Calculated properties

compound; space group; system; functional; theoretical widest band gap in the vicinity of the Fermi level [eV]; theoretical electronic gap between occupied and empty levels [eV]; lab value
trigonal ordered In0.5Ga0.5N; No. 156; -; HSE06@PBE; 1.144; 1.144; In0.5Ga0.5N (alloy, wurtzite, P63mc): band gap 1.75 eV (film, 295 K, optical absorption)
sodalite-type MgO; -; gold atom occupying a magnesium lattice site, 1 in 12; GGA-PBE; 1.763; 0.361; undoped MgO (magnesia, Fm-3m): band gap 7.8 eV